Crystal	Space group	Case	expt.	Functional	Remark	Result
WC-type NbN	P-6m2	at 2.5 GPa	NbN (P-6m2) at ambient pressure: volume 10.44 Å³/atom (diffraction)	DFT (LDA)	-	volume 10.4 Å³/atom
CrF2 (chromium difluoride)	P42/mnm, #136	-	-	DFT-PBEsol	not the ground state	net moment 0.00 μB/atom